{"formula": "CuBO2", "sg": "R-3m, rhombohedral", "xc": "r2SCAN+rVV10", "volume [Å³/atom]": 7.5}
{"formula": "NbOCl3", "sg": "Pna21, orthorhombic", "xc": "r²SCAN", "volume [Å³/atom]": 25.1, "measured": "NbOCl3 (P-421m): volume = 23.43 Å³/atom (diffraction)"}
{"formula": "TlCdAsTe3", "sg": "P3m1, trigonal", "xc": "r²SCAN", "volume [Å³/atom]": 32.8}
{"formula": "molybdenum nickel germanide (Mo5NiGe2)", "sg": "I4/mcm, tetragonal", "xc": "GGA-PBEsol", "volume [Å³/atom]": 14.3}
{"formula": "indium tantalum sulfide (InTa2S4)", "sg": "Pmm2, orthorhombic", "xc": "r2SCAN+rVV10", "volume [Å³/atom]": 21.5}
{"formula": "potassium barium niobium sulfide (KBa4Nb3S12)", "sg": "P1, triclinic", "xc": "r2SCAN+rVV10", "volume [Å³/atom]": 30.8}
{"formula": "TiF2", "sg": "P-3m1", "case": "no spin", "xc": "r2SCAN+rVV10", "volume [Å³/atom]": 11.2, "measured": "TiF2 (Fm-3m): volume = 11.42 Å³/atom (diffraction)"}
{"formula": "sodium thallium iridium fluoride (Na2TlIrF6)", "sg": "R3, rhombohedral", "xc": "r2SCANh", "volume [Å³/atom]": 14.6}
{"formula": "rhodium hydride (Rh3H8)", "sg": "I4/mmm, tetragonal", "xc": "r²SCAN", "volume [Å³/atom]": 6.7}
{"formula": "CsAu3 intermetallic", "sg": "R-3m, rhombohedral", "xc": "GGA-PBEsol", "volume [Å³/atom]": 30.4}
{"formula": "Y3MgAg4 intermetallic", "sg": "Im-3m, cubic", "xc": "r²SCAN", "volume [Å³/atom]": 22.8}
{"formula": "CaHF", "sg": "F-43m, cubic", "xc": "r²SCAN", "volume [Å³/atom]": 13.3}
{"formula": "calcium zinc nitride (Ca2ZnN2)", "sg": "I4/mmm, tetragonal", "xc": "r2SCAN+rVV10", "volume [Å³/atom]": 15.8, "measured": "volume = 16.26 Å³/atom (diffraction)"}
{"formula": "cesium niobium technetium oxide (Cs2Nb3TcO12)", "sg": "R3m, rhombohedral", "xc": "BEEF-vdW", "volume [Å³/atom]": 16.8}
{"formula": "zinc fluoride (ZnF2)", "sg": "Fd-3m, cubic", "xc": "r²SCAN", "volume [Å³/atom]": 27.8, "measured": "ZnF2 (P42/mnm): volume = 11.56 Å³/atom (diffraction)"}
{"formula": "alpha-Bi2Te3", "xc": "optB86b-vdW", "volume [Å³/atom]": 35.0, "measured": "volume = 33.87 Å³/atom (diffraction)"}
{"formula": "GeSb2O6", "sg": "P312, trigonal", "case": "nonmagnetic calculation", "xc": "r2SCAN+rVV10", "volume [Å³/atom]": 12.2}
{"formula": "strontium lead titanium oxide (SrPbTi2O6)", "sg": "Imm2, orthorhombic", "xc": "r²SCAN", "volume [Å³/atom]": 12.2}
{"formula": "platinum aluminum silicide (PtAlSi)", "sg": "Pnma, orthorhombic", "xc": "r²SCAN", "volume [Å³/atom]": 15.1}
{"formula": "C15 ZrFe2", "xc": "GGA-PBE", "volume [Å³/atom]": 14.5, "measured": "volume = 14.83 Å³/atom (diffraction)"}
{"formula": "TiTa2C2", "sg": "R-3m", "xc": "r²SCAN", "volume [Å³/atom]": 12.4}
{"formula": "strontium lanthanum silicide (SrLaSi3)", "sg": "Cmcm, orthorhombic", "xc": "r²SCAN", "volume [Å³/atom]": 24.0}
{"formula": "barium zinc phosphide (Ba2ZnP2)", "sg": "Ibam, orthorhombic", "xc": "r2SCAN+rVV10", "volume [Å³/atom]": 28.2}
{"formula": "Sb5O7I", "sg": "P-62c", "xc": "r2SCAN+rVV10", "volume [Å³/atom]": 19.3, "measured": "Sb5O7I (P21/c): volume = 19.20 Å³/atom (diffraction)"}